Al4PAs3 (space group Amm2) / DFT-PBE / E_f -0.53 eV per atom
InAg₇O₄ (space group C2/m) / revPBE (remark: doubtful: it includes the strain energy of another functional's geometry) / E_f -0.14 eV per atom
TiNb₆N₇ (space group R-3m) / PET-OMat-S (machine-learned potential) / E_f -1.03 eV per atom
PtGe (space group F-43m) / DFT-PBEsol / E_f -0.12 eV per atom; vs measured: PtGe (Pnma): formation enthalpy -91 kJ/mol (by direct synthesis calorimetry)
Pb3Hg2Te5 (space group C2/m) / DFT-PBEsol / E_f -0.21 eV per atom
HfPb5C3Ge3 (space group P3m1) / DFT-PBE (remark: doubtful: it includes the strain energy of another functional's geometry) / E_f 1.01 eV per atom
FeBi₂SnO₆ (space group Cm) / DFT-PBEsol (remark: not the ground state; doubtful: it includes the strain energy of another functional's geometry) / E_f -1.28 eV per atom
Mg₄As₂S (space group P4/mmm) / DFT-PBEsol / E_f -0.56 eV per atom
Ba4CaSn5O15 (space group P4/mmm) / DFT (LDA) / E_f -2.52 eV per atom
CdI2-type FeCl₂ / SevenNet-0 (machine-learned potential) (remark: doubtful: it includes the strain energy of another functional's geometry) / E_f -0.82 eV per atom; vs measured: FeCl2 (R-3m): formation enthalpy -341.79 kJ/mol (298.15 K)
Ta₃Mo₂CrN₆ (space group P3m1) / DFT-PBEsol / E_f -0.88 eV per atom
ordered Hf₀.₅Zr₀.₅O₂ (space group P4/mmm) / DFT-PBE / E_f -3.39 eV per atom
MgZn₂Se₃ (space group P3m1) / DFT-PBE / E_f -0.88 eV per atom
Pd₂Au₃In₂Sn₃ (space group P2/m) / PET-OMat-S (machine-learned potential) (remark: doubtful: it relaxed to a cell whose proportions differ from the given one's by over 8%) / E_f -0.19 eV per atom
CaCdPb (space group P-62m) / DFT (LDA) / E_f -0.48 eV per atom
SrAl₂SnO₆ (space group I-42m) / MACE-MPA-0+D3(BJ) (machine-learned potential) / E_f -2.67 eV per atom
MnGeO₄ (space group Cmmm) / LAK (remark: not the ground state; doubtful: it includes the strain energy of another functional's geometry) / E_f -2.00 eV per atom
HGaO₂ (space group Pa-3) / DFT-PBE / E_f -1.43 eV per atom; vs measured: HGaO2 (Pnma): formation enthalpy -705.1 kJ/mol (powder, from solubility measurements and heat-capacity entropy)
ordered WS₁.₅Se₀.₅ (space group P2₁/m) / PBE+D3(BJ) / E_f -0.86 eV per atom
IrRhAl2 (space group P4/mmm) / MACE-MPA-0 (machine-learned potential) / E_f -1.03 eV per atom
Fe₂CoNi (space group P4/mmm) / PET-OMat-S (machine-learned potential) / E_f 0.01 eV per atom
LaMnSn₂ (space group Cmcm) / DFT-PBE / E_f -0.36 eV per atom
Ba₃ZrTi₂O₉ (space group P-3m1) / DFT-PBE (remark: doubtful: it includes the strain energy of another functional's geometry) / E_f -3.13 eV per atom
ordered W₀.₇₅Mo₀.₂₅Si₂ (space group P2/m) / MS2 (remark: doubtful: it includes the strain energy of another functional's geometry) / E_f -0.24 eV per atom
ordered Zn₃P₀.₅As₁.₅ (space group R-3m) / DFT-r2SCAN / E_f -0.05 eV per atom
SnMoTe₄ (space group P2/m) / DFT (LDA) (remark: doubtful: it includes the strain energy of another functional's geometry) / E_f -0.08 eV per atom
CsPbCl2Br (space group P4/mmm) / SevenNet-l3i5 (machine-learned potential) / E_f -1.51 eV per atom
MoZrCN (space group P4/mmm) / DFT-PBEsol / E_f -0.84 eV per atom
ordered Sn₀.₅Si₀.₅O₂ (space group P2) / SevenNet-l3i5 (machine-learned potential) / E_f -2.03 eV per atom
BaSr₂Sn₃O₆ (space group C2) / DFT-PBEsol (remark: doubtful: it includes the strain energy of another functional's geometry) / E_f -1.93 eV per atom
Sc₂MoN₂O₂ (space group P-6m2) / DFT-PBEsol / E_f -1.88 eV per atom
ordered Sn₀.₅GeSi₁.₅N₄ (space group C2/m) / PET-OMat-S (machine-learned potential) / E_f -0.31 eV per atom